Calculated properties

BaSrTi2O6 (space group P4/mmm) by r2SCAN meta-GGA => calculated direct gap Eg,dir 2.194 eV [experiment: BaSrTi2O6 (alloy, Pm-3m): smallest direct gap 3.96 eV (film, optical transmittance)]
trigonal Ge₂Si (space group P3m1, No. 156) by DFT-LDA => hole effective mass (harmonic mean over directions) 0.079 m0
orthorhombic Sn₂Ce₃Ca₃ (space group Pmmm, No. 47) by DFT (PBEsol) => electronic DOS in a window of about ±0.2 eV centered on the Fermi energy 2.466 states/eV per atom, degree of spin polarisation around EF 53.47 %, largest on-site spin moment 0.972 Bohr magnetons
rhombohedral AlBiTiScO₆ (space group R3, No. 146), -1.6% biaxial strain in the (0001) plane by DFT (PBEsol) => net magnetization 0.07 μ_B/atom
trigonal PtHfSe₃Te (space group P3m1, No. 156), +2% biaxial strain in the (0001) plane, other dimensions held by optB88-vdW (remark: doubtful: the gap is so narrow that the bands may be crossed or inverted) => calculated direct gap Eg,dir 0.627 eV
HfNF (space group F-43m), -3.6% uniaxial strain along [111], other dimensions held by r2SCAN+D3(BJ)-ATM => mean high-frequency relative permittivity 5.597
cubic Cu₂O (space group Pn3̄m, No. 224) by GW (G0W0@PBE) => calculated direct gap Eg,dir 1.299 eV [experiment: band gap 2.0 eV (bulk)]
monoclinic ordered Sn₀.₅Ge₀.₅Se₂ (space group P2₁/c, No. 14), +0.8% uniaxial strain along [010] by DFT (PBEsol) => longest Ge bond length in the first coordination shell 2.797 Å, average strain perpendicular to the loading direction -0.221 %